hybrid DFT (HSE06) predicts that InCrO4Cl (No. 85) has a theoretical direct gap E_g^dir of 3.80 eV.
DFT (r2SCAN) gives TmPtIn (No. 189) (remark: 4f moments left out) a net spin moment of 0.00 Bohr magnetons per atom.
DFT (r2SCAN) predicts that MoTcP (No. 62) has a theoretical VBM–CBM gap of 0.00 eV.
B3LYP-D3(BJ) energies with OrbMol vibrations in transition-state theory gives BMe(CF3)Cl, 200 °C a log₁₀ S (selectivity for oxide) of -3.71.
DFT (r2SCAN) gives Ba2AlSbO6 (No. 225) an atomic volume of 12.7 A^3/atom.
the study of a defect (r²SCAN, against HSE06's band edges) gives hydrogen in an interstitial position in CuAlTe2 (No. 115) a defect formation energy at mid-gap under the most favorable growth conditions of 1.50 eV.
DFT (r2SCAN) gives TiMo2B6 (No. 166) an atomic volume of 8.7 A^3/atom.
DFT (r2SCAN) predicts that Hf2TiSi5As (Pmmn) has a net spin moment of 0.00 Bohr magnetons per atom.
hybrid DFT (HSE06) predicts that ilmenite AgSbO3 (No. 148) has a theoretical VBM–CBM gap of 1.82 eV. As measured, it has an optical gap of 2.5 eV (at room temperature, by spectroscopic ellipsometry, on a pressed pellet).
DFT (r2SCAN) predicts that TaNbC2 (No. 194) has an energy relative to competing phases of -12 meV per atom and a Fermi-level density of states of 0.17 per eV per atom.
HSE06 defect energies in mass action predicts that aluminum-doped 4H-SiC with a doping concentration of 10^18.3 cm⁻³, annealed at 1200 °C after growth at 1700 °C, an anion share of 1 and a hydrogen pressure of 10^−1 bar (remark: hydrogen from H2 or its compound with the anion, whichever gives it the lower chemical potential; in holes, at the solubility limit) has a base-10 logarithm of the doping limit per cm³ of 18.47.
r²SCAN+rVV10 gives YbPtBi (No. 216) a crystallographic density D_x of 12.91 g cm⁻³, an energy relative to competing phases of -82 meV per atom and an atomization energy per atom of 4.61 eV atom⁻¹.
DFT (r2SCAN) gives Ni6CdSb (P4/mmm) an atomic volume of 12.6 A^3/atom.
DFT (r2SCAN) gives Li2Zn2(CO3)3 (C2) a bulk modulus B of 94 GPa, a modulus of rigidity of 40 GPa and an elastic modulus (E) of 105 GPa.
DFT (r2SCAN) gives quartz-type BAsO4 (No. 152) a crystallographic density D_x of 4.00 g cm⁻³, an energy relative to competing phases of 30 meV per atom and an atomization energy per atom of 5.20 eV atom⁻¹. Experimentally, it has a density of 4.004 g/cm³ (high-pressure trigonal, quartz type, calculated from X-ray cell).
DFT (r2SCAN) gives CoIr3 (No. 221) an atomic volume of 13.5 A^3/atom.